First-principles data

With DFT-PBEsol, we obtain for Cs2SnP2Se6 [P21/c] a calculated bandgap of 1.69 eV. Experimentally, it has a band gap of 2.06 eV (monoclinic).

Calculations on ferroselite (FeSe2) with optB86b-vdW yield a calculated bandgap of 0.33 eV. Experiment gives it a band gap of 1.0 eV (orthorhombic).

With AM05, we obtain for AlCr2C MAX phase [P63/mmc] a second-order elastic constant C33 of 388 GPa, a second-order elastic constant C44 of 150 GPa and a second-order elastic constant C66 of 155 GPa.

Calculations on A15 PbNb3 with LAK yield a mean atomic volume of 20.1 Å³ per atom. Experiment gives PbNb3 (Pm-3n) a volume of 18.96 Å³/atom (diffraction).

Calculations on hexagonal Na3Sb [P63/mmc] with r2SCAN+rVV10 yield a formation energy per atom of -0.56 eV/atom. In the lab, it shows a formation enthalpy of -219.5 kJ/mol (298 K).

Calculations on matlockite-type BaClF [P4/nmm] with vdW-DF-cx yield a formation energy per atom of -3.46 eV/atom.

With r2SCAN0, we obtain for Lu7CsSe11 [Cmce] a calculated bandgap of 3.31 eV.

Calculations on β-GaLiO2 with DFT (r2SCAN) yield a second-order elastic constant C44 of 52.5 GPa and a second-order elastic constant C66 of 53.1 GPa.

With DFT (r2SCAN), we obtain for scheelite-type KIO4 (on the r2SCAN+rVV10 structure) a high-frequency dielectric constant of 2.72.

Calculations on siderite (FeCO3) with revPBE+D3 (remark: D3 may have made this false; in its own antiferromagnetic order) yield a magnetic moment per atom of 0.00 Bohr magnetons per atom.

Calculations on Pb3B3O10N [Pnma] with r2SCAN+D4 yield a formation energy per atom of -1.77 eV/atom.

With r2SCAN+D4, we obtain for gray antimony (Sb) a second-order elastic constant C33 of 39.3 GPa, a second-order elastic constant C44 of 36.3 GPa and a second-order elastic constant C66 of 38.5 GPa. Measurements on Sb (R-3m) find a C33 of 42.73 GPa (single crystal, 298 K), a C44 of 39.5 GPa (single crystal, 298 K) and a C66 of 34.2 GPa (single crystal, 298 K).

With r2SCAN+rVV10, we obtain for VNa3B6O13 [P212121] a formation energy per atom of -2.58 eV/atom.

With vdW-DF2, we obtain for In2HgS4 thiospinel a mean atomic volume of 26.2 Å³ per atom. Experiment gives In2HgS4 (Fd-3m) a volume of 22.57 Å³/atom (diffraction).

Calculations on InMnCu2 [Fm-3m] with revPBE+D3 yield a mean atomic volume of 14.1 Å³ per atom. Experiment gives InMnCu2 (Fm-3m) a volume of 14.80 Å³/atom (diffraction).

Calculations on B2 CoZr with B3LYP yield a formation energy per atom of -0.44 eV/atom. Measurements on it find a formation enthalpy of -71.6 kJ/mol (298 K, direct synthesis calorimetry).